Calculated properties

Within PET-OMat-S (machine-learned potential), CoCuBi in F4̄3m (remark: without LO-TO splitting) is found to have a highest-frequency Γ mode without LO–TO splitting of 177 1/cm.

Within PET-MAD-S 1.6 (machine-learned potential), La6ZnCuAl6Si4 in P-62m (remark: without LO-TO splitting) is found to have a highest-frequency Γ mode without LO–TO splitting of 274 1/cm.

Within HSE06 hybrid DFT, Na₄CdAs₂ in R3̄m (+2.4% biaxial strain in the (0001) plane, other dimensions held) is found to have an effective mass of electrons of 0.16 m_0.

Within r²SCAN+rVV10, ZrMnNi₄Te₆ in Pm (remark: doubtful) is found to have a mass density of 6.784 g/cc, a mean nearest-neighbour distance of 2.552 Å, a unit-cell edge length a of 7.395 Å, a b of 3.873 Å, a c of 10.16 Å and a lattice angle β of the conventional cell of 105.3 deg.

Within DFT-LDA, ordered Hg₀.₃₇₅Zn₀.₆₂₅S₀.₆₂₅Se₀.₃₇₅ in P3m1 is found to have a theoretical energy gap of 0.00 eV.

Mo₂Si in P3̄1m (+1.5% biaxial strain in the (0001) plane) was studied in r2SCAN meta-GGA, where its volume per atom equals 17.8 Å3/atom.

Within r2SCAN meta-GGA, Ca2MgNi4Ga3 in P-4m2 (on the lattice of Ca2MgNi4Al3) is found to have a mean nearest-neighbour distance of 2.545 Å and an average distance from the Ga site to its first coordination shell of 2.417 Å.

Within PET-OMAD-S+D3(BJ) (machine-learned potential), Ca₃Al₃Sn₂VO₁₄ in P321 is found to have a volume per atom of 12.0 Å3/atom.

Within HSE06 hybrid DFT, VRh₈ in I4/mmm (at 9 GPa) (remark: doubtful: the average over energy may be far from the value at the Fermi level itself, and can even change the other way) is found to have an electronic density of states near the Fermi level (within about 0.2 eV) of 0.656 states/eV per atom.

Within HSE06 hybrid DFT, Ni3Pd3AgBi in Amm2 (spins ferromagnetic) is found to have a magnetic moment of 0.36 μB per atom.

MnSiAl2 in I4/mmm was studied in DFT (PBEsol), where its volume per atom equals 13.3 Å3/atom.

Within MVS, Y3Sc2GaN6 in Pmm2 is found to have a hole effective mass (harmonic mean over directions) of 0.394 m_0.

Ir₂Pt in P3̄m1 was studied in HSE06 hybrid DFT, where its theoretical energy gap equals 0.00 eV.

Ge2S3Se in Cm was studied in vdW-DF-C09, where its volume per atom equals 24.9 Å3/atom.

Mn₆C₂O in P4₂/mnm was studied in HSE12, where its electronic density of states near the Fermi level (within about 0.4 eV) equals 0.316 states/eV per atom, its near-E_F spin polarization equals -7.45 % and its maximum spin magnetic moment on a single atom equals 3.551 μB.

Within rev-vdW-DF2, SiCl₃ in R3̄ (-2.4% biaxial strain in the (0001) plane, other dimensions held) is found to have an effective mass of electrons of 1.35 m_0.

Within DFT (PBEsol), Bi₂HfN₂S₂ in I4/mmm is found to have a formation energy from the elements of -0.49 eV atom⁻¹.

AgBi₂F₈ in C2/m (at 20 GPa) was studied in PET-MAD-S 1.6 (machine-learned potential), where its volume per atom equals 10.9 Å3/atom.

In2Au4SbBi in Cccm was studied in DFT (PBEsol), where its mass density equals 12.17 g/cc, its mean nearest-neighbour distance equals 2.808 Å, its unit-cell edge length a equals 8.179 Å, its b equals 11.36 Å and its c equals 7.925 Å.

B19 TiAu (+1.5% uniaxial strain along [010]) was studied in DFT-LDA, where its electronic density of states near the Fermi level (within about 0.2 eV) equals 1.268 states/eV per atom, its mean magnitude of the group velocity on the Fermi surface equals 2.407 10⁵ m/s, its near-E_F spin polarization equals 3.95 % and its maximum spin magnetic moment on a single atom equals 0.289 μB. Measurements on unstrained TiAu (orthorhombic Pmma) find an ordered moment of 0.15 μB (for Ti, neutron diffraction).

Ce₂Co₂TiGeH₂ in P4mm was studied in PBEsol+SOC, where its electronic density of states near the Fermi level (within about 0.2 eV) equals 1.490 states/eV per atom, its maximum spin magnetic moment on a single atom equals 0.219 μB and its largest magnitude of the atomic orbital moment μ_L equals 0.036 μB.

Within rev-vdW-DF2, Ta₄ZrTe₁₀ in R3m is found to have an electronic density of states near the Fermi level (within about 0.4 eV) of 0.701 states/eV per atom.

Within r2SCAN meta-GGA, ZrCu₈ in I4/mmm is found to have an electronic density of states near the Fermi level (within about 0.2 eV) of 0.585 states/eV per atom.

AgScSe₂ in P3m1 was studied in DFT (PBEsol), where its theoretical min. direct gap equals 1.373 eV.

Within HSE06 hybrid DFT, Ba₂PbS₃ in P3̄m1 (P3m1 order with 33% unlike pairs) is found to have a unit-cell edge length a of 4.434 Å, a c of 10.81 Å, a mass density of 5.215 g/cc and a mean nearest-neighbour distance of 3.112 Å.

Cu₅Co₇ in P3m1 was studied in DFT (PBEsol), where its magnetic moment equals 0.92 μB per atom.

Within r²SCAN-L, IrPdGe2Si2 in R-3m is found to have an electronic density of states near the Fermi level (within about 0.2 eV) of 0.254 states/eV per atom.

CuMn₂GeO₆ in R3 was studied in DFT (PBEsol), where its magnetic moment equals 0.10 μB per atom.

face-centered cubic Rn (started as R-3m) was studied in DD-r²SCANH, where its theoretical min. direct gap equals 8.282 eV.

P₂O₂Se in I4/mmm was studied in vdW-DF-cx, where its formation energy from the elements equals -0.42 eV atom⁻¹.

Within PET-MAD-S 1.6+D3(BJ) (machine-learned potential), C₅H₅FIN in P2₁/m (remark: doubtful: it relaxed to a cell whose proportions differ from the given one's by over 8%) is found to have a volume per atom of 13.6 Å3/atom.

Within HSE06 hybrid DFT, HfTiMo2O10 in P-1 (+2.4% uniaxial strain along [001], other dimensions held) (remark: doubtful) is found to have a hole effective mass (harmonic mean over directions) of 5.140 m_0.